DFT results

| compound | symmetry | system | experiment | theory | remark | result |
|---|---|---|---|---|---|---|
| Rb2ClBr | P4/mmm | on the lattice of Cs2ClBr | - | GGA-PBE | - | computed energy band gap 3.7 eV |
| cubic double perovskite CoPb2TeO6 | - | - | CoPb2TeO6 (monoclinic ordered double perovskite, P21/c): ordered moment = 2.43 μB (for Co, 5 K, neutron powder diffraction) | r²SCAN | not the ground state | mean density of states in a window of roughly ±0.2 eV centred on EF 0.599 states/eV per atom; spin polarisation in the vicinity of the Fermi level -100 %; largest atomic spin magnetic moment 2.634 μB |